HSE06 gives copper incorporated on the palladium sublattice in Al3 Ba1 Pd2 (P6/mmm, #191) (1 in every 12 substituted) a substitution energy E_sub of 1.33 eV. SevenNet-0+D3(BJ) (machine-learned potential) gives ordered BaZn0.25Cd0.75OS (Cm, #8) a ΔHf of -1.78 eV per atom. Experimentally, HfPdSi (Pnma) has a volume of 16.05 Å³/atom (diffraction). MACE-MPA-0 (machine-learned potential) gives HfPdSi (P21/m) an atomic volume of 16.2 Å3/atom. LAK predicts that Sc substituting for Ta in TaCr2 (Fd-3m) (1 in 8) (remark: doubtful: it includes the strain energy of another functional's geometry) has a substitution energy E_sub of 0.65 eV. HSE06 gives a neutral P vacancy (site 1 of 2) in Al4P2AsSb (I-4) (40-atom cell) a calculated widest gap in the density of states around EF of 0.605 eV, a calculated electronic gap between occupied and empty levels of 0.189 eV, a net spin magnetization integrated over the cell of 1 μB and a maximum spin magnetic moment on a single atom of 0.038 μB. HSE06 predicts that ordered Zn0.25Cd0.25Hg0.5S0.75Se0.25 (Pm, #6) has a ΔHf of -0.53 eV per atom. r²SCAN gives copper incorporated on the palladium sublattice in Ir9 Pd1 W2 (P4/mmm, #123) (1 in every 4 substituted) a substitution energy E_sub of -0.11 eV. r²SCAN gives indium incorporated on the molybdenum sublattice (site 2 of 2) in Mo2 O9 Zn3 (P2_1/m, #11) (1 in every 4 substituted) a lattice parameter a of 7.767 Å, a unit cell dimension b of 7.102 Å, a length of lattice vector c of 8.423 Å, an average distance from the dopant site to its 4 nearest neighbors of 2.056 Å and an atomic volume change ΔΩ/Ω0 of 0.854 %. r2SCAN+rVV10 predicts that the (11-20) surface of PdNiIn2Bi (P3m1) (4.5 Å film) has a density of states within about 0.2 eV of the Fermi energy of 0.673 states/eV per atom. LDA predicts that a neutral boron vacancy defect (site 4 of 6) in B20 Na3 (Cmmm, #65) (46-atom supercell, B-rich conditions) (remark: doubtful: it includes the strain energy of another functional's geometry) has an energy of formation of 3.48 eV. r²SCAN predicts that Bi2 P1 Ti6 (P-62m, #189) has a calculated band gap of 0.00 eV. r²SCAN gives Pd substituting for Si in cubic CaSiO3 perovskite (Pm-3m) (7.14% Pd) (remark: doubtful: the cells may differ in a second way, such as a distortion that only some of them made, so their differences needn't come from the stated change) a calculated widest gap in the density of states around EF of 3.277 eV and a calculated electronic gap between occupied and empty levels of 2.071 eV. PBEsol gives the (100) surface plane of Ba1 Fe1 P2 Rh1 (I-4m2, #119) (3.8 Å thin film) a density of states within about 0.2 eV of the Fermi energy of 0.736 states/eV per atom and a maximum spin magnetic moment on a single atom of 1.722 μB. HSE06 predicts that GeSi5 (C222) has a calculated widest gap in the density of states around EF of 1.029 eV and a calculated electronic gap between occupied and empty levels of 1.029 eV. PBEsol+DMFT predicts that Er1 Mn2 Si2 (I4/mmm, #139) has a largest screened d-shell local moment in the paramagnetic phase of 1.805 μB and a largest equal-time local magnetic moment of any d shell of 2.529 μB. PBEsol predicts that Ba2 Mn1 O3 (C2/c, #15) (remark: not the ground state) has a maximum spin magnetic moment on a single atom of 3.776 μB.